- cubic potassium chlorostannate [Fm-3m], +0.75% (001) biaxial strain: GGA-PBE crystal density 2.519 g/cm3, average nearest-neighbor distance 2.723 Å, shortest Cl nearest-neighbour distance 2.463 Å, maximum distance from Cl to its first-shell neighbors 2.470 Å, out-of-plane strain normal to (001) -0.772 %; vs experiment: unstrained K2SnCl6 (cubic, Fm-3m): density 2.71 g/cm³
- Sn3Si2GeS12 [P2], at 2.5 GPa: GGA-PBE (remark: doubtful) directional harmonic mean hole mass ⟨1/mh*⟩⁻¹ 1.145 m₀
- PbSn4Se5 [I4/mmm], -1.2% (001) biaxial strain: PET-MAD-S 1.6 (machine-learned potential) energy relative to the unstrained structure 3.138 meV/atom, mean biaxial stress (tension positive) -1.609 GPa
- Ga8Te3Se3S2 [P3m1]: DFT-LDA calculated smallest direct gap 0.153 eV
- cubic barium metatitanate, +3% (001) biaxial strain: PET-OMAD-S (machine-learned potential) cell volume per atom 13 Å³ per atom; vs experiment: unstrained BaTiO3 (Pm-3m): volume 12.86 Å³/atom (diffraction)
- CdZn7S6Te2 [P3m1]: Stillinger-Weber (force field) cell volume per atom 23 Å³ per atom
- InSc2N3 [I4/mmm]: PET-MAD-S 1.6 (machine-learned potential) cell volume per atom 12 Å³ per atom
- Sr2NCl [R-3m], -4.5% biaxial strain in the (0001) plane, other dimensions held: GGA-PBE average nearest-neighbor distance 2.685 Å, shortest N nearest-neighbour distance 2.555 Å, maximum distance from N to its first-shell neighbors 2.555 Å